Calculated properties

formula	space group	system	functional	remark	result	observed
Pb2ZrSnO6	Pmm2	-	DFT-PBEsol	-	calculated minimum vertical band gap 1.944 eV	-
WMoO4	P-6m2	-3% biaxial strain in the (0001) plane	DFT (LDA)	-	hole effective mass mh* harmonically averaged over directions 0.531 m0; energy relative to the unstrained structure 49.70 meV atom⁻¹; ⟨σ∥⟩ (tension positive) -25.09 GPa	-
Zr4CN3	Pmmm	-	DFT-PBEsol	-	formation energy -1.7 eV/atom	-
PbCd3Se2Te2	R3m	-	PET-OMat-S (machine-learned potential)	-	formation energy -0.4 eV/atom	-
PdTeSe	P3m1	+3% biaxial strain in the (0001) plane, other dimensions held	PBE+D3(BJ)	-	electronic density of states near the Fermi level (within about 0.2 eV) 0.447 states/eV per atom; energy relative to the unstrained structure 21.43 meV atom⁻¹; ⟨σ∥⟩ (tension positive) 5.035 GPa	-
ZrTiSe3Te	-	two-dimensional crystal	DFT-PBE	doubtful	electronic density of states near the Fermi level (within about 0.2 eV) 0.248 states/eV per atom	-
Mn3Co9O16	P-4m2	-	PBE+U	-	net spin moment 0.1 μB/atom	-
B11 ZrAg	P4/nmm	-	PET-OMat-S (machine-learned potential)	-	cell volume per atom 20 A^3/atom	volume = 19.85 Å³/atom (diffraction)